Within HSE06 hybrid DFT, Ga2BiSbO8 in Immm is found to have a calculated smallest direct gap of 1.760 eV and a hole mass (harmonic mean over directions) of 1.347 m_e.
Within HSE06 hybrid DFT, CaCN2 in P63/mmc is found to have a calculated smallest direct gap of 4.812 eV.
PbK2GeBr6 in R3 (pressure: 6 GPa) was studied in HSE06 hybrid DFT, where its calculated smallest direct gap equals 3.413 eV.
Within DD-r2SCANH, PbLaSbO6 in P312 (pressure: 20 GPa) is found to have a calculated smallest direct gap of 5.326 eV.
Within HSE06 hybrid DFT, Mg4KP3 in R-3m is found to have a calculated smallest direct gap of 2.151 eV.
Within LDA+SOC, Cs2PbCl2At2 in I4/mmm (+2% uniaxial strain along [110]) is found to have a calculated smallest direct gap of 1.241 eV.
Zn4SSe3 in I-42m (+2% uniaxial strain along [001], other dimensions held) was studied in DFT-LDA, where its calculated smallest direct gap equals 1.446 eV.
Within HSE06 hybrid DFT, Ba4P2ClBr in P2/m is found to have a calculated smallest direct gap of 1.881 eV.
Pb4CdS2Se3 in Imm2 (in the unit cell of CdHg4S2Se3) was studied in HSE06 hybrid DFT, where its calculated smallest direct gap equals 0.352 eV.
Be2Si2BiSb3 in C2 was studied in HSE06 hybrid DFT, where its calculated smallest direct gap equals 1.271 eV.
Within GW (G0W0 from r2SCAN), ZnCdSSe in Pmm2 is found to have a calculated smallest direct gap of 2.142 eV. As measured, Cd0.5Zn0.5S0.5Se0.5 (wurtzite, P63mc) has a band gap of 2.45 eV (film, 300 K, optical transmission).
AlGa2ScN4 in Amm2 (ε_[100] = +1.5%, uniaxial) was studied in evGW0@r2SCAN, where its calculated smallest direct gap equals 4.151 eV.
BiLaBa2O6 in C2/m (-4.5% axial strain along [010] at fixed cross-section) was studied in WC, where its calculated smallest direct gap equals 2.684 eV. Experimentally, unstrained BiLaBa2O6 (monoclinic double perovskite, C2/m) has an optical gap of 1.77 eV (powder, diffuse reflectance).
ScBr2I in P63/mmc (in the unit cell of TlBr2I) was studied in HISS (remark: doubtful: the gap is so narrow that the bands may be crossed or inverted), where its calculated smallest direct gap equals 0.179 eV.
Within PBEsol0, GaLi2BSe4 in I-4 (in the unit cell of Li2GaBS4) is found to have a calculated smallest direct gap of 3.405 eV.
Within rev-vdW-DF2, tetragonal TiPbO3 (ε_[100] = -1%, uniaxial) is found to have a calculated smallest direct gap of 2.872 eV.
In3Ru in P42/mnm (under biaxial strain of +2.4% in the (110) plane, other dimensions fixed) was studied in HSE06 hybrid DFT, where its calculated smallest direct gap equals 0.964 eV.
Ga2PbBr6 in R3 (-4.5% biaxial strain in the (0001) plane) was studied in HSE06+D3, where its calculated smallest direct gap equals 3.691 eV, its energy relative to the unstrained cell equals 11.54 meV/atom and its mean in-plane stress, positive in tension equals -1.230 GPa.
Within B1WC, trigonal GeSb4Te7 (+1.5% axial strain along [11-20] at fixed cross-section) is found to have a calculated smallest direct gap of 0.745 eV.
Ga2Mg2S2Se3 in P-3m1 was studied in DD-RSH-CAM, where its calculated smallest direct gap equals 2.137 eV.
ordered Cd0.25Zn0.75Se in P-43m (in the unit cell of MgZn3Se4) was studied in HSE06 hybrid DFT, where its calculated smallest direct gap equals 2.163 eV. In the lab, Cd0.25Zn0.75Se (alloy, F-43m) shows a band gap of 2.46 eV (film, 15 K, photoluminescence).
F in R-3m (pressure: 2 GPa) was studied in HSE06+D3 (remark: doubtful: two programs disagree under rVV10), where its calculated smallest direct gap equals 5.742 eV.
SnZrO4 in I41/amd was studied in DD-PBE0, where its calculated smallest direct gap equals 4.909 eV.
Within DFT (PBEsol), B-V2O5 (sheared by +1.5% between the [001] and [010] axes) is found to have a calculated smallest direct gap of 1.461 eV. Experimentally, unstrained V2O5 (Pmmn) has a smallest direct gap of 2.3 eV (powder, diffuse reflectance).